Computed values

Calculations on a lead-for-aluminum substitution (12-fold site) in Ti2Co3Al3 (P4mm) (1 in every 12 substituted) with DFT (PBEsol) yield a ΔE_sub of 1.74 eV. With r2SCAN+D3(BJ), we obtain for neutral interstitial copper in mercury dibromide (P-3m1) (supercell of 27 atoms) (remark: doubtful: the moment doesn't fit the electron count, so bands are partly filled on this k-mesh) a theoretical width of the largest electronic gap close to EF of 0.925 eV and a theoretical gap between the highest occupied and lowest unoccupied levels of 0.000 eV. As measured, undoped HgBr2 (Cmc21) has a band gap of 3.6 eV (diffuse reflectance). With DFT (LDA), we obtain for the (100) surface of MgSc2Ge2 (P4/mbm) (13.9 Å film) (remark: doubtful: it includes the strain energy of another functional's geometry) a specific surface energy of 1.57 J m⁻². With PET-OMAD-S (machine-learned potential), we obtain for ordered Mg0.5Zn0.5Te (Pna2_1) an average volume per atom of 30.6 Å^3/atom. Calculations on a neutral strontium antisite on the bismuth site in SrBi2O6 (P-31m) (supercell size: 27 atoms, reference: pure elements) with DFT (PBEsol) yield an energy of formation of 2.40 eV. Calculations on Y substituting for Ti (10-fold site) in Ti2PtNiSi2 (R3m) (1 in 8) with DFT (r2SCAN) yield a unit-cell parameter a of 4.087 Å, a length of lattice vector c of 20.00 Å, a mean distance between the dopant and its 10 nearest neighbours of 2.807 Å and a ΔV_atom/V_atom of 3.334 %. With DFT (r2SCAN), we obtain for a neutral vacancy on the uranium sublattice in rubidium monouranate (I4/mmm) (supercell size: 35 atoms, reference: pure elements) (remark: doubtful: it includes the strain energy of another functional's geometry) an energy of formation of 21.45 eV. Calculations on Fe7Co (Fm-3m) with AM05 yield a theoretical band gap of 0.00 eV. With CHGNet 0.3.0 (machine-learned potential), we obtain for the (1 1 0) facet of Ti2RuRh (Fm-3m) (thickness t = 4.3 Å) a specific surface energy of 0.96 J m⁻². Calculations on the (11-20) facet of MgVN2 (R-3m) (thickness t = 5.8 Å) with r2SCAN+SOC yield a magnetic moment of 0.25 Bohr magnetons per atom. With MACE-MPA-0 (machine-learned potential), we obtain for PtNi2CuAl4 (P4mm) an average volume per atom of 12.9 Å^3/atom. Calculations on Bi substituting for Cd in chalcopyrite CdSiAs2 (I-42d) (12.5% Bi) with DFT (r2SCAN) yield a unit-cell parameter a of 6.029 Å, a length of lattice vector c of 10.77 Å, a mean distance between the dopant and its 4 nearest neighbours of 2.834 Å and a ΔV_atom/V_atom of 2.090 %. With optPBE-vdW, we obtain for CsRb4F5 (C2/m) (remark: doubtful: it includes the strain energy of another functional's geometry) a ΔEf of -2.87 eV per atom. With GAM, we obtain for a manganese-for-nickel substitution (next to 1 Pd and 6 Te) in CoPdNi2Te6 (R3) (1 in every 6 substituted) (remark: doubtful) a ΔE_sub of -0.03 eV. With MACE-MPA-0 (machine-learned potential), we obtain for Pd9Sn2Pb (P-3m1) a speed of sound (shear waves, polycrystal) of 2.157 km s⁻¹ and a Debye temperature from elastic constants of 280.4 K. Calculations on the (1 0 1) facet of BaRh2B2 (I4/mmm) (thickness t = 7.3 Å) with r2SCAN+SOC yield an E_vac − EF of 3.86 eV. With LDA+U, we obtain for the (001) surface of WV2O6 (P42/mnm) (17.2 Å film) (remark: doubtful: the cells may differ in a second way, such as a distortion that only some of them made, so their differences needn't come from the stated change) an E_vac − EF of 4.21 eV. With hybrid DFT (HSE06), we obtain for a neutral vacancy on the platinum sublattice (next to 4 In and 8 Pt) in WPt6In (P4/mmm) (supercell size: 32 atoms, reference: pure elements) (remark: doubtful: it includes the strain energy of another functional's geometry) an energy of formation of 0.98 eV. Calculations on the (11-20) surface of Ti2Cr2CN3 (R-3m) (4.4 Å film) with DFT (r2SCAN) (remark: doubtful: it includes the strain energy of another functional's geometry) yield a specific surface energy of 2.98 J m⁻². With DFT (PBEsol), we obtain for the (0 1 0) facet of ordered Cd0.75Hg0.25Se0.25Te0.75 (Cm) (thickness t = 4.5 Å) a specific surface energy of 0.20 J m⁻². With DFT (r2SCAN), we obtain for the (1 1 0) facet of Ti8C2N3 (C2/m) (thickness t = 15.3 Å) a specific surface energy of 2.57 J m⁻². Calculations on ScPtGe (Pnma) with r2SCAN+SOC yield a DOS within ~0.4 eV of EF of 0.379 states/eV per atom. With hybrid DFT (HSE06), we obtain for the (0 1 0) facet of Y5TiN6 (C2/m) (thickness t = 15.1 Å) a DOS within ~0.2 eV of EF of 0.199 states/eV per atom. With mBJ, we obtain for ordered CsMgZn3As1.5P1.5 (C2) a directionally averaged hole effective mass (harmonic mean) of 0.485 mₑ.